D022 TaPd3 in I4/mmm by r²SCAN, for the best-conducting or the mean polarisation => energy of the lowest plasmon for the best-conducting or the mean polarisation 9.92 eV
SrIrN in P4_2/mmc by DFT (r2SCAN) => magnetic moment 0.00 μB/atom
CaNbO2N in Pmc2_1 by DFT (r2SCAN) => volume 12.4 Å³/atom
Cs2SO4 in P-3m1 by DFT (r2SCAN) => magnetic moment 0.00 μB/atom
SrHgO2 in R-3m by DFT (r2SCAN) => electron effective mass 0.63 m_e
PdTe in R-3m by DFT-PBEsol => phonon-limited resistivity at 300 K along the best direction 16.30 μΩ cm, ratio of the highest to the lowest resistivity by direction 1.87, phonon-limited resistivity at 77 K by Ziman's formula 4.25 μΩ cm, rise of the phonon-limited resistivity with temperature at 300 K 0.342 % per K, Drude lifetime of the electrons at 300 K 6.2 fs, plasma energy in PBEsol 6.39 eV
LiPH2S2 in C2/m by r²SCAN+D4 => volume 16.5 Å³/atom
Mg2RhPt in Fm-3m by phonons alone in r²SCAN, at 300 K => mean free path of electrons at 300 K in r2SCAN 32.7 nm
Pr2O2Se in Amm2 by DFT (r2SCAN) => density 6.07 g/cm³, energy above competing phases 42 meV/atom [lab value: Pr2O2Se (hexagonal, P-3m1): density = 6.65 g/cm³]
LaBi in Fm-3m, (100) surface plane by r²SCAN+rVV10 => surface energy 0.64 J/m2
Li3PrSb2 in P-3m1 by DFT (r2SCAN) (remark: 4f moments left out) => magnetic moment 0.00 μB/atom
Sr(N3)2 in I41/amd by DFT (r2SCAN) => density 2.60 g/cm³, cohesive energy 4.48 eV/atom [lab value: Sr(N3)2 (Fddd): density = 2.73 g/cm³]
CdSb2Se in P6_3mc by r²SCAN+rVV10 => formation energy -0.25 eV/atom
Nb6AlSn in Pm-3 by r²SCAN, for the best-conducting or the mean polarisation (remark: above a zero of ε1 at 1.72 eV that is too damped to count) => energy of the lowest plasmon for the best-conducting or the mean polarisation 19.44 eV
TlPm2I2 in R-3m, wavelength: 530, thickness: 10 by DFT (r2SCAN) => least plasma energy over polarisations 0.13 eV, ratio of the second-greatest to the greatest of the three principal plasma energies 1, reflectance at 530 nm 26 %, plasmonic quality −ε1/ε2 at 530 nm 0.00, lightness L* 58, redness a* -2
RhTeCl in Pmmn by r²SCAN+D4 => formation energy -0.64 eV/atom
KLaHgSe3 in R3m by r²SCAN+rVV10 => volume 30.9 Å³/atom
ZnSnSb2 in I-42d by hybrid DFT (HSE06) => theoretical band gap 0.58 eV [lab value: band gap = 0.4 eV (chalcopyrite)]
NaYbIn4 in P-6m2 by DFT-PBE => density 6.66 g/cm³, energy above competing phases 19 meV/atom, cohesive energy 2.28 eV/atom, states at Fermi level 0.60 per eV per atom
RbScW2O8 in P-3m1 by DFT (r2SCAN) => density 4.68 g/cm³, energy above competing phases 6 meV/atom, cohesive energy 6.31 eV/atom
CsRb2LuF6 in P2_1/c by DFT (r2SCAN) => electronic permittivity 2.08, lowest optical vibration at Γ 21 cm⁻¹, highest vibration at Γ, with the longitudinal shift 480 cm⁻¹
SrSnSeS in Pmm2 by r²SCAN+rVV10 => formation energy -1.43 eV/atom
Na2CuGaP2 in Pmmn by r²SCAN+rVV10 => density 3.46 g/cm³, energy above competing phases 10 meV/atom, cohesive energy 3.22 eV/atom
SmSI in Pmmn, temperature: 300 by r²SCAN+rVV10 => lattice thermal conductivity in r2SCAN with dispersion forces at 300 K in the best direction 2.4 W/(m K), mean lattice thermal conductivity with one isotope of each element at 300 K by the Boltzmann equation in r2SCAN 1.77 W/(m K), share of the heat-carrying phonons' scattering that is by four-phonon collisions at 300 K by the Boltzmann equation in r2SCAN 28 %, free path beyond which half of the heat is carried at 300 K by the Boltzmann equation in r2SCAN 7.1 nm
Li2ZnAl2O5 in P2_1 by r²SCAN, of the electrons alone, at long wavelengths => refractive index 1.706, birefringence 0.019
BiSbTeS2 in R-3m by r²SCAN+rVV10 => density 6.19 g/cm³, energy above competing phases 29 meV/atom, cohesive energy 3.10 eV/atom
Mg2PtGe in P6_3/mmc by DFT (r2SCAN) => width of the hyperbolic range of photon energy 0.00 eV, chroma C* 3, lightness L* 78, redness a* -1, yellowness b* 2, least plasma energy over polarisations 2.21 eV
ThHg2 in P6_3/mmc by DFT (r2SCAN) => volume 25.9 Å³/atom [lab value: volume = 24.96 Å³/atom (diffraction)]
K3VS4 in Pnma by r²SCAN+rVV10 => formation energy -1.39 eV/atom
Ba2CoWO6 in Fm-3m by r²SCAN+U => largest atomic moment 2.65 μB, magnetisation 0.00 T, lead of parallel spins over the best other order -7 meV per magnetic atom [lab value: ordered moment = 2 μB (cubic double perovskite, rock-salt ordered, powder, for Co, 2 K, neutron diffraction), saturation moment per atom = 0.21 μB (in a saturating field, 1.6 K, pulsed-field magnetization)]
HoScB4 in Pmmm by DFT (r2SCAN) (remark: 4f levels left out) => theoretical band gap 0.00 eV
AgZnPO4 in I-4 by DFT (r2SCAN) => formation energy -1.77 eV/atom